Simulation summary

According to DFT-PBE, c-boron monophosphide has a computed smallest direct gap of 3.416 eV. Experimentally, BP (F-43m) has a smallest direct gap of 4.25 eV (film, photo- and electroreflectance).